Simulation summary

| formula | space group | system | method | remark | result | measured |
|---|---|---|---|---|---|---|
| Sc2Pd2Ag | P4/mbm | Ni on the Pd site, site fraction 1/12 | HSE06 | - | energy of substitution 0.94 eV | - |
| SrPdSi3 | I4mm | - | r²SCAN | - | a 4.300 angstrom | a = 4.296 Å (X-ray powder diffraction) |
| BaAu2SnS4 | C2221 | - | r²SCAN | - | a 6.701 angstrom; lattice parameter b 11.18 angstrom; unit cell dimension c 11.15 angstrom | - |
| Ti5Te8 | C2/m | neutral Ti interstitial, 26 atoms/cell | r²SCAN | - | maximum host-atom displacement Δr_max 0.168 angstrom | - |
| (010) La2PtGa surface | P21/m | slab thickness = 6.5 Å | r2SCAN+SOC | - | mean density of states in a window of roughly ±0.2 eV centred on E_F 0.980 states/eV per atom | - |
| La3YO6 | P-6m2 | neutral O monovacancy, 30 atoms/cell | RS-DDH | doubtful: a hybrid seldom loses a moment, so this one has probably kept a false state from its start | theoretical largest E_g near the Fermi energy 2.178 eV; total spin moment per cell 0.000 Bohr magnetons; max. atomic spin moment m_s 0.055 Bohr magnetons | - |
| Na2ZrF6 | P-31m | neutral Zr interstitial, 27 atoms/cell | DD-r2SCANH | - | theoretical largest E_g near the Fermi energy 6.817 eV; theoretical energy separation between the highest filled and lowest empty states 4.072 eV; total spin moment per cell 2 Bohr magnetons; max. atomic spin moment m_s 0.380 Bohr magnetons | - |
| ScSiSe3 | R-3 | nanosheet, 4-layer | HSE12 | - | theoretical smallest direct gap 2.474 eV; direction-averaged hole mass m_h (harmonic mean) 3.234 m_e | - |